Hf₃C₂F in P3̄m1, on the lattice of Hf3C2N
functional: LDA
N(E) within ~0.2 eV of EF: 0.330 states/eV per atom

Zr2Fe2Ga in C2/m
functional: r2SCAN
theoretical bandgap energy: 0.0 eV

InGa₅AlSb₇ in R3m
functional: r2SCAN
theoretical minimum direct band gap: 0.228 eV

CuAgCdSnS₄ in I4̄
functional: HSE06
theoretical minimum direct band gap: 1.189 eV
hole conductivity effective mass (directional harmonic mean): 0.392 m_e

La4N2S3 in C2/c, +3% uniaxial strain along [010], other dimensions held
functional: r2SCAN
lowest optical-branch frequency at the BZ center (negative for an imaginary mode): 65.19 cm⁻¹
average ε∞: 6.217
orientationally averaged refractive index in the long-wavelength limit: 2.493

K2S in Fm-3m, +1% uniaxial strain along [111]
functional: PET-OMAD-S (machine-learned potential)
volume: 33 Å^3/atom
experiment: unstrained K2S (Fm-3m): volume = 33.65 Å³/atom (diffraction)

Ti₂TaNb₃ in P3m1
functional: MACE-MPA-0 (machine-learned potential)
lowest optical-branch frequency at the BZ center (negative for an imaginary mode): 85.08 cm⁻¹

C₇Si in R3m
functional: PET-OMat-S (machine-learned potential)
lowest optical-branch frequency at the BZ center (negative for an imaginary mode): 225.9 cm⁻¹